Measurements on NaZnF3 (Pnma) find a formation enthalpy of -1344 kJ/mol (powder, 298 K, solution calorimetry in nitric acid).
Q: What does MS2 give for orthorhombic perovskite NaZnF3 (remark: doubtful: it includes the strain energy of another functional's geometry)?
A: The ΔEf is -2.39 eV/atom.

Q: What does r2SCAN+D3(BJ) give for a sheet of BiSbSeTe2 (-1.5% biaxial strain in its plane) (remark: doubtful)?
A: The E_vac − E_VBM is 5.22 eV.

Task: estimate the DFT-LDA result for BaSrNb2O6 (No. 225) (on the lattice of BaSrTi2O6).
Answer: near-Fermi-level density of states (DOS, window half-width ≈ 0.2 eV) 0.227 states/eV per atom

Task: estimate the MACE-MPA-0 (machine-learned potential) result for CdHgSe2 (No. 156).
Answer: mean atomic volume 30.7 Å3/atom

Task: estimate the HSE06@PBE result for Sn3SiO8 (No. 12).
Answer: calculated VBM–CBM gap 3.21 eV

Q: What does r2SCAN+SOC give for LuPdIn (No. 189) (+2% biaxial strain in the (0001) plane, other dimensions held)?
A: The near-Fermi-level density of states (DOS, window half-width ≈ 0.2 eV) is 0.597 states/eV per atom.

Q: What does GGA-PBE give for Hf2S (P63/mmc) (-1.6% biaxial strain in the (0001) plane)?
A: The mean atomic volume is 19.1 Å3/atom.

Q: What does r2SCAN meta-GGA give for Sn7Si9 (No. 156) (on the lattice of Ge7Si9)?
A: The near-Fermi-level density of states (DOS, window half-width ≈ 0.4 eV) is 0.178 states/eV per atom.